When α-stannous oxide is calculated with hybrid DFT (HSE06), the theoretical minimum direct band gap is 2.69 eV. Experiment gives it a smallest direct gap of 2.5 eV.
When Heusler-type trimanganese silicide is calculated with r²SCAN0, the net magnetic moment μ is 0.98 μB per atom.
We ran DFT (LDA) on perovskite potassium magnesium trifluoride (remark: the highest polar mode's) and found that its ωTO(Γ) is 513 cm^-1.
We ran BEEF-vdW, with its ensemble's spread on luberoite (Pt5Se4) and found that its ΔHf is -0.27 eV atom⁻¹. As measured, it has a formation enthalpy of -242.7 kJ/mol (monoclinic, 298 K).
We ran r²SCAN-L on laurite (ruthenium disulphide) and found that its theoretical minimum direct band gap is 0.92 eV. Experimentally, it has a smallest direct gap of 1.85 eV.
When perovskite barium tin oxide is calculated with DFT-PBE, the V/N is 14.6 Å³/atom. When it is measured, the volume is 13.87 Å³/atom (diffraction).
We ran B3LYP on jalpaite (CuAg3S2) and found that its unit-cell edge length a is 9.747 Å and its cell parameter along the c axis is 11.202 Å. Experimentally, it has a = 8.663, c = 11.743 Å (jalpaite).
When rock-salt calcia is calculated with r²SCAN+D4, the c33 is 237 GPa, the c44 is 79.7 GPa and the c66 is 79.7 GPa. When it is measured, the C44 is 80.32 GPa (rock salt, 298 K, sound velocities).
We ran r²SCAN0 on calcite CaCO3 [R-3c] and found that its unit-cell edge length a is 4.980 Å and its cell parameter along the c axis is 16.955 Å. Experimentally, it has a = 4.99, c = 17.04 Å (calcite).
We ran HSE06+D3 on hexagonal GaTi2 [P6_3/mmc] and found that its ΔHf is -0.51 eV atom⁻¹. In the lab, it shows a formation enthalpy of -117 kJ/mol (give or take 0.015, by high-temperature direct synthesis calorimetry).
When NaSi3BO8 [P-1] is calculated with LAK, the ΔHf is -2.85 eV atom⁻¹.
We ran r²SCANh on orthorhombic tantalum nickel sulfide (Ta2NiS5) [Cmcm] and found that its theoretical minimum direct band gap is 0.57 eV. In the lab, Ta2NiS5 (Cmcm) shows a band gap of 0.3 eV (single crystal, 15 K, electronic Raman scattering).
When triclinic iron(II) pyroborate (Fe2B2O5) [P-1] is calculated with optB86b-vdW, the V/N is 9.6 Å³/atom.
When clinopyroxene calcium magnesium disilicate is calculated with rVV10, the K0 is 111 GPa. Experiment gives CaMgSi2O6 (C2/c) a bulk modulus of 108 GPa (diopside, single crystal, 298 K).
When Ba3MgTa2O9 [P-3m1] is calculated with revPBE+D3, the ΔHf is -3.02 eV atom⁻¹.
When orthorhombic gadolinium scandium oxide is calculated with hybrid DFT (HSE06), the V/N is 12.5 Å³/atom. In the lab, it shows a volume of 12.47 Å³/atom (diffraction).
We ran PBEsol+U on cubic cobalt monoxide [Fm-3m] (remark: on the crystal relaxed again in that) and found that its high-frequency relative permittivity is 6.46. Experiment gives it an electronic permittivity of 5 (rocksalt, paramagnetic, single crystal, 300 K, infrared reflectivity fit up to 2000 cm-1).
We ran PET-OMat (a learned potential that was trained on PBE), at its own relaxed structure and not DFT's on hexagonal Pb3Zr5 [P6_3/mcm] and found that its ΔHf is -0.26 eV atom⁻¹. Measurements on it find a formation enthalpy of -404.8 kJ/mol (high-temperature direct synthesis calorimetry).
When body-centered orthorhombic beryllium dihydride is calculated with rev-vdW-DF2, the K0 is 26 GPa.
When spinel Sc2CdS4 is calculated with optB86b-vdW, the V/N is 22.1 Å³/atom.
When orthorhombic Ga4Bi2O9 [Pbam] is calculated with revPBE, the polycrystalline shear modulus G is 47.1 GPa, the tensile modulus (isotropic) is 118 GPa, the effective isotropic Poisson ratio is 0.253, the c11 is 117 GPa, the c12 is 55.5 GPa and the c13 is 43.0 GPa.
We ran r²SCANh on orthorhombic InGdBa2Te5 [Cmc2_1] and found that its theoretical VBM–CBM gap is 1.60 eV.
When rock-salt samarium monosulphide [Fm-3m] (valence configuration includes 4f) is calculated with BLYP, the unit-cell edge length a is 5.954 Å. Measurements on it find a = 5.97 Å (rocksalt, semiconducting phase).
We ran PBE0 on β-beryllium diiodide (remark: it relaxed far from the starting structure) and found that its unit-cell edge length a is 13.077 Å and its cell parameter along the c axis is 21.115 Å. As measured, it has a = 12.19, c = 21.325 Å (diffraction).